Simulation summary

Q: What does LDA give for SnHgS2 (space group P-4m2, No. 115)?
A: The ΔHf is -0.16 eV/atom.

Task: estimate the PBEsol result for CrMnV2O7 (space group C2).
Answer: DOS near EF (about ±0.4 eV) 0.255 states/eV per atom, spin polarisation of the electronic states near the Fermi level 84.81 % and maximum spin magnetic moment on a single atom 3.650 μ_B

Task: estimate the GFN1-xTB (tight binding) result for Ag2BrI (space group R3m, No. 160).
Answer: calculated direct gap Eg,dir 2.523 eV

Q: What does PBEsol give for SrHfMo2P6 (space group Pma2, No. 28) (+0.5% biaxial strain in the (001) plane)?
A: The average volume per atom is 17.4 A^3/atom.

Task: estimate the r²SCAN+rVV10 result for SnSiC2 (space group P-6m2, No. 187).
Answer: GH 38.62 GPa, polycrystalline Young's modulus (Hill) 99.73 GPa, C11 384.4 GPa, C12 181.7 GPa and C13 7.41 GPa

Task: estimate the PBE+rVV10L result for Sc3GaC (space group Pm-3m, No. 221).
Answer: calculated band-gap energy 0.00 eV

Task: estimate the revPBE result for CaSrTi2O6 (space group Amm2, No. 38).
Answer: average volume per atom 12.3 A^3/atom

Q: What does r2SCAN give for SiC (space group P-6m2, No. 187)?
A: The DOS near EF (about ±0.2 eV) is 0.268 states/eV per atom and the mean Fermi velocity ⟨vF⟩ is 11.36 10⁵ m/s.

Q: What does r2SCAN give for WZ InAs (+0.75% shear strain between [1-100] and [11-20])?
A: The total energy per atom referenced to zero strain is 0.144 meV/atom and the shear component of the stress tensor is 0.213 GPa.

Q: What does AM05 give for Fe3PtPd4Ni4 (space group Pmm2, No. 25) (remark: doubtful: it includes the strain energy of another functional's geometry)?
A: The ΔHf is -0.06 eV/atom.

Q: What does AM05 give for Pb2ZrSnO6 (space group P4/mmm)?
A: The calculated band-gap energy is 2.35 eV.

Q: What does PBE give for RuAl (space group P-6m2, No. 187) (on the lattice of CoAl) (remark: without LO-TO splitting)?
A: The highest phonon wavenumber at q = 0 (without LO–TO splitting) is 479 1/cm.

Task: estimate the SevenNet-l3i5 (machine-learned potential) result for TaCrN2 (space group P-3m1, No. 164).
Answer: C44 127.7 GPa, Poisson's ratio (Hill) 0.271, aggregate compressional wave velocity VP 6.163 km s⁻¹, S-wave velocity of the polycrystalline material 3.457 km s⁻¹ and θD^el 537.2 K

Task: estimate the PBE+D3(BJ) result for WZ GaAs (-1.2% biaxial strain in the (0001) plane).
Answer: average volume per atom 22.7 A^3/atom
In the lab, unstrained GaAs (F-43m) shows a volume of 22.59 Å³/atom (diffraction).

Task: estimate the GFN1-xTB (tight binding) result for Ti4C3N (space group R-3m, No. 166) (-1.5% biaxial strain in the (0001) plane).
Answer: total energy per atom referenced to zero strain 6.507 meV/atom and average in-plane stress (tensile positive) -7.551 GPa

Task: estimate the LDA result for In (space group I-43d, No. 220) (-1% biaxial strain in the (001) plane).
Answer: average volume per atom 24.8 A^3/atom
Experimentally, unstrained In (I4/mmm) has a volume of 26.14 Å³/atom (diffraction).

Task: estimate the optB86b-vdW+U result for WMoO6 (space group Imma) (remark: doubtful).
Answer: mh* (harmonic average over directions) 1.646 m0

Task: estimate the r2SCAN result for In4P3As (space group Cm, No. 8) (remark: doubtful: it includes the strain energy of another functional's geometry).
Answer: ΔHf -0.38 eV/atom

Q: What does LDA give for TaSi (space group P63/mmc, No. 194) (at 1.5 GPa)?
A: The volume strain εV is -1.098 %.

Q: What does WC give for Si9Ge3N16 (space group P1, No. 1) (remark: doubtful: it includes the strain energy of another functional's geometry)?
A: The ΔHf is -1.08 eV/atom.

Task: estimate the PBE result for CaCu2O2 (space group I41/amd, No. 141) (at 20 GPa).
Answer: volume strain εV -17.06 %

Q: What does PBEsol give for CsI (space group Fm-3m) (-1.5% biaxial strain in the (001) plane)?
A: The frequency of the lowest Γ-point optical mode (negative values denote imaginary frequencies) is 58.97 1/cm.

Task: estimate the PBEsol result for Mo2Rh (space group Fm-3m).
Answer: calculated band-gap energy 0.00 eV

Task: estimate the MS2 result for Hf3Al3C5 (space group P63/mmc) (+1% biaxial strain in the (0001) plane).
Answer: DOS near EF (about ±0.4 eV) 0.082 states/eV per atom